DFT results

[PBEsol] gallium antimonide-I, [111] axis strained uniaxially by +3%: strain energy = 6.987 meV atom⁻¹, uniaxial tensile stress (negative in compression) = 2.719 GPa
[PBEsol] TiNbCo4 (space group Pmma): net spin moment = 0.08 μB per atom
[PBE+D3(BJ)] HfSnS4 (space group P-3m1): stiffness matrix element C33 = 36.25 GPa, stiffness matrix element C44 = 10.61 GPa
[PBE+D3(BJ)] Al2NP (space group R3m), +2.25% shear strain between [0001] and [1-100] (remark: without LO-TO splitting): highest Γ-point phonon frequency = 646 cm⁻¹
[PBE] Ir2Pt2GeSi3 (space group Pm): DOS within ~0.2 eV of E_F = 0.153 states/eV per atom
[HSE06@PBE] MgGeO2 (space group P4mm), P = 1.5 GPa: calculated minimum direct band gap = 2.547 eV
[PBEsol] Y2Ga2AlN5 (space group R-3m): theoretical density = 6.178 g/cm3, average nearest-neighbor distance = 2.198 Å, lattice parameter a = 3.187 Å, length of lattice vector c = 37.98 Å, ⟨d⟩ from the Ga site to its 6 NNs = 2.185 Å
[HSE06] Ge2SbAlS5, 2D sheet, biaxially strained in plane by +0.8% (remark: doubtful): ionization potential = 5.06 eV
[r2SCAN+rVV10] HfTi2VO8 (space group P2/m): net spin moment = 0.08 μB per atom
[PBE] Zr5VN6 (space group C2/m): DOS within ~0.4 eV of E_F = 0.363 states/eV per atom, spin polarization ratio near the Fermi energy = 9.01 %, maximum site-projected spin moment = 1.458 μB
[PBE] In2PN (space group P3m1), P = 2 GPa: average volume per atom = 20.4 Å^3/atom
[PBE+D3(BJ)] VSn2S2Se4 (space group C2/m): lattice parameter a = 19.66 Å, unit-cell parameter b = 3.610 Å, length of lattice vector c = 5.701 Å, theoretical density = 5.488 g/cm3, average nearest-neighbor distance = 2.547 Å, lattice parameter β (conventional cell) = 90.39 °
[LDA] patronite vanadium tetrasulfide: average volume per atom = 18.9 Å^3/atom [experimental value: volume = 20.99 Å³/atom (diffraction)]
[r2SCAN] SrGaSn (space group P6_3/mmc): lattice parameter a = 4.562 Å, length of lattice vector c = 18.93 Å, theoretical density = 5.374 g/cm3, average nearest-neighbor distance = 2.937 Å [experimental value: a = 4.552, c = 18.664 Å (diffraction)]
[PBE] HfZrO4 (HZO) (space group Pc) (remark: doubtful): electron effective mass = 2.00 mₑ
[EAM (force field)] Fe2PtPd3Ni2 (space group Amm2) (remark: without LO-TO splitting): highest Γ-point phonon frequency = 248 cm⁻¹
[revPBE+D3(BJ)] Pb4C3Ge (space group P-4m2), +1.5% biaxial strain in the (001) plane: average volume per atom = 22.2 Å^3/atom
[PET-OMat-S (machine-learned potential)] ThAu2Al2 (space group P4/nmm), (110) in-plane biaxial strain of +0.75%: average volume per atom = 20.5 Å^3/atom
[PET-OMAD-S (machine-learned potential)] Al3Sn (space group P6_3/mmc): bulk modulus K = 63 GPa
[HSE06] Sb4S3Se3 (space group P21/m), +0.5% biaxial strain in the (001) plane: calculated VBM–CBM gap = 1.35 eV [experimental value: Sb4S3Se3 (alloy, Pnma): band gap = 1.33 eV (nanostructure, optical absorption)]
[PBEsol] PbZnSnSe4 (space group I-4), [001] axis strained uniaxially by -2%: average volume per atom = 30.1 Å^3/atom
[PW91] HfW3Mo2N6 (space group C2/m): DOS within ~0.4 eV of E_F = 0.378 states/eV per atom
[r2SCAN+rVV10] Ag2InSn (space group Cmmm), (010) in-plane biaxial strain of +1%: avg. Fermi velocity v_F = 11.80 10⁵ m/s
[PET-MAD-S 1.6 (machine-learned potential)] Pb2GeSn (space group P3m1): bulk modulus K = 40 GPa
[r2SCAN] CsAuSe (space group Cmcm), (001) in-plane biaxial strain of +2.25%: electron effective mass = 0.38 mₑ
[MACE-MPA-0 (machine-learned potential)] Cd2Hg2ZnTe5 (space group R3m): average volume per atom = 35.5 Å^3/atom
[PET-OMat-S (machine-learned potential)] Cs2LiSbCl6 (space group P4/mmm): stiffness matrix element C44 = 6.06 GPa
[SevenNet-l3i5 (machine-learned potential)] Ag2ZnPbS4 (space group I-42m), (100) in-plane biaxial strain of -1.2%: strain energy = 0.858 meV atom⁻¹, average in-plane stress (σ_xx + σ_yy)/2 (tensile > 0) = -0.469 GPa
[PBEsol] TlGaSb2 (space group P4/mmm), keeping the TlGaBi2 lattice (remark: doubtful: the k-mesh, or the interpolation on it, may be too coarse): DOS within ~0.2 eV of E_F = 0.445 states/eV per atom, avg. Fermi velocity v_F = 6.753 10⁵ m/s
[PBE] NaRhO2 (space group Fd-3m): calculated VBM–CBM gap = 1.28 eV [experimental value: NaRhO2 (R-3m): band gap = 1.8 eV (298 K, UV-vis diffuse reflectance)]
[SevenNet-l3i5 (machine-learned potential)] KLaZr2O6 (space group Amm2): E_f = -3.14 eV per atom
[PBE] MoW2 (space group Fmmm), keeping the TaW2 lattice: DOS within ~0.2 eV of E_F = 0.497 states/eV per atom, avg. Fermi velocity v_F = 7.567 10⁵ m/s